Calculations on In3P2As (space group P-3m1) with r2SCAN+D3(BJ) (remark: doubtful: it includes the strain energy of another functional's geometry) yield an E$_{f}$ of -0.14 eV/atom. With PBE, we obtain for Ta$_{7}$TiC$_{8}$ (space group No. 47) (biaxial ε$_{∥}$ = +1.6%, (001) plane) a cell volume per atom of 11.4 A^3/atom. With PET-OMat-S (machine-learned potential), we obtain for MnFe$_{3}$ (space group No. 25) a Voigt–Reuss–Hill shear modulus of 137.4 GPa, a VRH-averaged elastic modulus E of 343.1 GPa, a Voigt-Reuss-Hill Poisson ratio ν$_{VRH}$ of 0.248, a polycrystalline longitudinal elastic wave velocity v$_{l}$ of 6.734 km s⁻¹, a transverse sound velocity v$_{t}$ of the polycrystalline aggregate of 3.896 km s⁻¹ and a Debye temperature from elastic wave velocities of 593.6 K. Calculations on GeHfO$_{3}$ (space group No. 221) with PBE yield a cell volume per atom of 13.9 A^3/atom. Calculations on Cd$_{4}$Se$_{2}$STe (space group No. 25) with HSE06@PBE yield a calculated VBM–CBM gap of 1.09 eV. Calculations on Hg$_{2}$SSe (space group No. 115) (fixed Cd$_{2}$SSe cell) with AM05 yield a bulk elastic modulus of 60 GPa. With PET-OMat-S (machine-learned potential), we obtain for Mn$_{3}$CoNi$_{4}$ (space group No. 65) (biaxial ε$_{∥}$ = -1.6%, (001) plane) a total energy per atom referenced to zero strain of 5.284 meV/atom and an average in-plane stress (tensile positive) of -4.461 GPa. Calculations on PbSc$_{2}$ZrO$_{6}$ (space group No. 121) with MACE-MPA-0 (machine-learned potential) yield a cell volume per atom of 12.9 A^3/atom. With PW91, we obtain for Cu7In3 (space group C2) (+1% uniaxial strain along [010]) a calculated VBM–CBM gap of 0.00 eV. Calculations on β-Zn$_{2}$V$_{2}$O$_{7}$ (-1.2% axial strain in the [100] direction) with GW (G₀W₀@PBE) yield a calculated VBM–CBM gap of 3.64 eV. With PET-OMat-S (machine-learned potential), we obtain for delafossite CuInO$_{2}$ (space group No. 166) (biaxial ε$_{∥}$ = -3%, (0001) plane) a minimum optical phonon frequency ω$_{min}$ at the Γ point (imaginary modes negative) of 117.5 cm⁻¹. Calculations on cubic GeTiO$_{3}$ with SevenNet-l3i5 (machine-learned potential) yield an E$_{f}$ of -1.93 eV/atom. Calculations on LuF3 (space group P-3m1) (-2.4% uniaxial strain along [0001]) with PBE yield a ρ of 7.112 g/cm³ and a mean ε$_{trans}$ of 0.238 %. Measurements on unstrained LuF3 (Pnma) find a density of 8.3 g/cm³. With PET-MAD-S 1.6 (machine-learned potential), we obtain for Si5C3 (space group P-43m) an E$_{f}$ of 0.13 eV/atom. Calculations on TaVO$_{5}$ (space group No. 6) (pressurized to 3 GPa) with HSE06 yield a calculated direct gap E$_{g}$,dir of 2.751 eV. With PET-OMAD-S (machine-learned potential), we obtain for Pt2Si (space group I4/mmm) (-0.5% biaxial strain in the (001) plane) a cell volume per atom of 15.2 A^3/atom. Experimentally, unstrained Pt2Si (I4/mmm) has a volume of 15.49 Å³/atom (diffraction). Calculations on Mg$_{3}$ZnO$_{4}$ (space group No. 221) (-1.2% axial strain in the [111] direction) with PBEsol yield a cell volume per atom of 9.4 A^3/atom. Calculations on GeSb$_{2}$Se$_{4}$ (space group No. 119) (pressurized to 4 GPa) with PET-OMAD-S (machine-learned potential) yield a cell volume per atom of 23.8 A^3/atom. With PBEsol+D3, we obtain for BPTe$_{4}$ (space group No. 23) a density of states within about 0.2 eV of the Fermi energy of 0.296 states/eV per atom. Calculations on beta-Si$_{3}$N$_{4}$ (pressurized to 9 GPa) with GFN1-xTB (tight binding) yield a cell volume per atom of 10.9 A^3/atom. In the lab, Si3N4 (P63/m) at ambient pressure shows a volume of 10.39 Å³/atom (200 K, diffraction). Calculations on Na$_{4}$SSe (space group No. 123) with LDA (remark: doubtful) yield a hole effective mass m$_{h}$* harmonically averaged over directions of 0.752 m0. Calculations on Nb$_{3}$Mo$_{4}$ (space group No. 12) with SCAN yield a density of states within about 0.2 eV of the Fermi energy of 0.504 states/eV per atom. With PBE+D3(BJ), we obtain for AlBN$_{2}$ (space group No. 187) (pressurized to 2 GPa) a unit-cell edge length a of 2.862 Å, a ρ of 2.390 g/cm³, an avg. NN distance r$_{NN}$ of 1.652 Å, a shortest Al nearest-neighbour distance of 1.652 Å, a longest Al bond length in the first coordination shell of 1.652 Å and a volumetric change of -6.371 %. With rVV10, we obtain for ReTe$_{2}$ (space group No. 194) a density of states within about 0.2 eV of the Fermi energy of 0.862 states/eV per atom. With HSE06, we obtain for TiSiC2 (space group P3m1) (+1.5% biaxial strain in the (0001) plane) a calculated direct gap E$_{g}$,dir of 1.807 eV. With r2SCAN, we obtain for Ga3PAsSb (space group P3m1) (remark: doubtful) a density of states within about 0.2 eV of the Fermi energy of 0.013 states/eV per atom. Calculations on GaBN$_{2}$ (space group No. 187) with r2SCAN+rVV10 (remark: doubtful) yield a hole effective mass m$_{h}$* harmonically averaged over directions of 0.506 m0. Calculations on HfZrN$_{2}$ (space group No. 123) with PBE yield a unit-cell edge length a of 3.230 Å, a c-axis length of 4.563 Å, a ρ of 10.38 g/cm³, an avg. NN distance r$_{NN}$ of 2.282 Å, a shortest N nearest-neighbour distance of 2.282 Å and a longest N bond length in the first coordination shell of 2.284 Å. With PBE, we obtain for Mg$_{6}$SSe$_{4}$Te (space group No. 156) (remark: without LO-TO splitting) a top zone-centre optical mode of 358 cm⁻¹. Calculations on Hf$_{2}$ZrNbO$_{8}$ (space group No. 25) (biaxial ε$_{∥}$ = -0.75%, (001) plane) with PBE yield a total energy per atom referenced to zero strain of 2.381 meV/atom and an average in-plane stress (tensile positive) of -4.296 GPa. With PBE, we obtain for a 2D sheet of SnPtSe$_{4}$ a unit-cell edge length a of 3.813 Å, a lattice parameter b of 6.588 Å, an avg. NN distance r$_{NN}$ of 2.571 Å, a separation of the outermost nuclei along the surface normal of 3.020 Å, a shortest Se nearest-neighbour distance of 2.540 Å and a longest Se bond length in the first coordination shell of 2.735 Å. Calculations on NbAsBr (space group No. 156) with rev-vdW-DF2 yield a density of states within about 0.2 eV of the Fermi energy of 0.796 states/eV per atom.